Calculations on HfSiC2 in P63mc with PET-OMat-S (machine-learned potential) yield an elastic stiffness c44 of 27.40 GPa, a VRH Poisson's ratio of 0.342, a longitudinal sound velocity v_l (polycrystalline) of 5.731 km s⁻¹, a shear sound speed (polycrystalline) of 2.811 km s⁻¹ and a Debye temperature (elastic) of 396.1 K. Calculations on rhombohedral GeBi2Te4 in R-3m with LDA yield a volume per atom of 31 Å3/atom. When it is measured, the volume is 29.61 Å³/atom (diffraction). Calculations on rhombohedral ordered Hg0.5Cd0.5CO3 in R-3 (under biaxial strain of +4.5% in the (0001) plane, other dimensions fixed) with PBE yield a m_h* (harmonic average over directions) of 2.032 m_e, an energy relative to the unstrained structure of 29.85 meV/atom and a direction-averaged in-plane stress σ_ip (positive for tension) of 7.943 GPa. Calculations on monoclinic PaOBr3 (protactinium oxytribromide) in C2/m (+1.2% [100]/[010] shear strain) with rVV10 yield a computed lowest direct bandgap of 1.652 eV.